Simulation summary

Sc5InN6 (C2/m), (100) surface, 6.8 Å film by PBE => surface formation energy 1.18 J m-2
TiTaSi4 (C2) by PBE => cell parameter a 3.556 angstrom, cell length b 13.80 angstrom, length of lattice vector c 3.589 angstrom
monoclinic Zn6TeS2Se3(100) slab (C2), 11.9 Å thick film by PBEsol => surface formation energy 0.46 J m-2
trigonal GaAlNAs (P3m1) by PET-OMat-S (machine-learned potential) => formation energy from the elements -0.34 eV/atom
orthorhombic tridymite (SiO2) (C222_1) by rigid-ion Morse (force field) => volume 15.2 A^3/atom [observed: volume = 15.08 Å³/atom (diffraction)]
InGaAlAs3, (010) film, about 10 Å thick ({100} on the underlying tetragonal axes) by PBE => E_vac − E_CBM 4.15 eV
rhombohedral ordered Cs0.5K0.5GeI3 (R3m) by r2SCAN => CBM effective mass 0.32 mₑ
orthorhombic HfSiO4 (Cmmm) by PBEsol => cell parameter a 6.343 angstrom, cell length b 6.516 angstrom, length of lattice vector c 2.946 angstrom, ρ 7.379 g/cm^3, average nearest-neighbor distance 1.848 angstrom, shortest interatomic distance d_min 1.767 angstrom [observed: HfSiO4 (hafnon, I41/amd): density = 6.97 g/cm³ (calculated from X-ray cell, synthetic)]
trigonal PbSiC2(11-20) slab (P3m1), 6.8 Å thick film by rSCAN => E_vac − E_CBM 4.75 eV
hexagonal HgSn3(0001) slab (P6_3/mmc), 5.5 Å thick film by PBE (remark: doubtful: it includes the strain energy of another functional's geometry) => surface formation energy 0.23 J m-2
ZrSnS4 (P2/m) by HSE06 => computed Eg^dir 1.314 eV
GaS, two-dimensional (2D) nanosheet by PBEsol (remark: doubtful) => average nearest-neighbor distance 2.327 angstrom, avg. distance from Ga to its 4 NNs 2.354 angstrom
orthorhombic K2PbPCl(100) slab (Cmmm), 6.5 Å thick film by SevenNet-l3i5 (machine-learned potential) => surface formation energy 0.06 J m-2
orthorhombic Lu2YN3(010) slab (Immm), 9.6 Å thick film by r2SCAN => computed Eg^dir 0.458 eV
cubic HfOS (P2_13), neutral Hf vacancy, 24-atom cell, chemical potentials of the pure elements by revPBE (remark: doubtful: it includes the strain energy of another functional's geometry) => energy of formation 11.47 eV
trigonal In2AlP2As (P3m1) by PBEsol => transverse wave speed cT in a polycrystalline solid 2.765 km/s, Debye temperature from elastic wave velocities 316.3 K
orthorhombic ordered LiGa0.5Al0.5O2 (C222_1) by MACE-MPA-0 (machine-learned potential) => G_VRH 48.26 GPa, E_VRH 122.5 GPa
2H-AlP(10-10) slab, 10.0 Å thick film by HSE06@PBE => computed Eg^dir 2.727 eV [observed: bulk AlP (cubic, F-43m): smallest direct gap = 3.6 eV (4.2 K, at Γ point)]
rhombohedral Sb2STe2 (R3m) by PBE0@PBE => computed Eg^dir 1.086 eV
rocksalt LaS (Fm-3m) by PBE+SOC => computed Eg 0.00 eV [observed: band gap = 0 eV (a metal, no gap)]
orthorhombic SnSi2CGe2(100) slab (Imm2), 3.8 Å thick film by PBE => surface formation energy 0.75 J m-2
InGaAlN3 (P3m1) by PET-OMat-S (machine-learned potential) => G_VRH 87.08 GPa, E_VRH 219.4 GPa, single-crystal elastic constant C11 283.3 GPa, single-crystal elastic constant C12 87.35 GPa, single-crystal elastic constant C13 72.69 GPa, single-crystal elastic constant C33 342.3 GPa
CuPt-ordered GaP0.5As0.5(11-20) slab, 4.0 Å thick film by LDA (remark: doubtful: it includes the strain energy of another functional's geometry) => surface formation energy 0.73 J m-2
rhombohedral TiNbRu4Al2(10-10) slab (R-3m), 5.0 Å thick film by PBEsol => vacuum work function 4.27 eV
SnO2, (010) film, about 12 Å thick by PBEsol => E_vac − E_CBM 6.43 eV
Hf2Ta2NbCN4 (Cm) by PBEsol => formation energy from the elements -1.37 eV/atom
Ta2O5 (Cmmm), (110) surface, 3.7 Å film by PBEsol => E_vac − E_CBM 3.96 eV [observed: Ta2O5 (phase not stated): electron affinity = 3.3 eV]
monoclinic Cu3Se2 (Cm) by r2SCAN => cell parameter a 8.953 angstrom, cell length b 8.953 angstrom, length of lattice vector c 4.323 angstrom
V3CrO8 (Cmmm), Ta substituting for V (site 2 of 2), 1 in 6 by PBEsol => electronic density of states near the Fermi level (within about 0.4 eV) 0.371 states/eV per atom, spin polarisation of the electronic states near the Fermi level 73.81 %, net magnetic moment of the simulation cell (spin only) 9.999 Bohr magnetons, maximum atom-resolved spin moment 2.046 Bohr magnetons
orthorhombic In2GaP3(100) slab (Imm2), 8.1 Å thick film by HSE06@PBE => computed Eg 1.98 eV
tetragonal ordered Sc0.5Al0.5N(110) slab (P4/mmm), 12.8 Å thick film by HSE06 => computed Eg^dir 2.342 eV
HgZnSSe (P3m1) by PET-OMAD-S (machine-learned potential) => formation energy from the elements -0.42 eV/atom